DFT results

MgTi5Cr6Ge6 in Amm2
functional: r²SCAN
ΔHf: -0.36 eV/atom

VO7N2 in #140
functional: r2SCAN+U+rVV10
density: 2.40 g/cm^3
decomposition energy (negative if stable): 119 meV atom⁻¹

CaNaAs in #129
functional: r²SCAN
relative energy of the half-Heusler phase: -28 meV atom⁻¹

MgCs9As8Cl7(110) in #111
functional: r2SCAN+rVV10
remark: perhaps lowered by a distortion
surface formation energy: 0.12 J/m²

AlSiNSeF2 in Cc
functional: r2SCAN+rVV10
average volume per atom: 14.9 A^3/atom

InMnCs2F6 in #131
functional: r²SCAN
average volume per atom: 18.5 A^3/atom

NiPa in #199
functional: r²SCAN
density: 13.89 g/cm^3
crystal binding energy relative to isolated atoms: 5.88 eV/atom
density of states at the Fermi energy: 0.358 per eV per atom

Y3B in #162
functional: r²SCAN
remark: the magnetic order is undecided
net magnetization: 0.00 μB per atom

Fe8Co3CaO16 in #160
functional: r2SCAN+U
bulk modulus B0: 175 GPa

Te (tellurium) in #221
functional: G0W0 from HSE06 with spin-orbit coupling
E_inv (G0W0, negative for inverted bands): -0.08 eV
G0W0 class margin: 0.08 eV

AlMg2CuTe4(110) in #121
functional: r2SCAN+rVV10
surface formation energy: 0.48 J/m²

AlCu4P2 in #8
functional: r2SCAN+rVV10
average volume per atom: 14.7 A^3/atom

Mn4Ac3BaO12 in #139
functional: r²SCAN
density: 8.30 g/cm^3
decomposition energy (negative if stable): -19 meV atom⁻¹
crystal binding energy relative to isolated atoms: 5.91 eV/atom
density of states at the Fermi energy: 0.08 per eV per atom

Ti2SiO6 in #82
functional: r²SCAN
average volume per atom: 12.8 A^3/atom

SnS2 (tin disulfide) in #137
functional: HSE
calculated Eg^dir: 2.05 eV
experiment: SnS2 (P-3m1): smallest direct gap 2.88 eV (optical measurement)

Pd3NbTe3 in #51
functional: r2SCAN+rVV10
density: 8.49 g/cm^3
decomposition energy (negative if stable): 131 meV atom⁻¹
crystal binding energy relative to isolated atoms: 4.28 eV/atom
density of states at the Fermi energy: 0.44 per eV per atom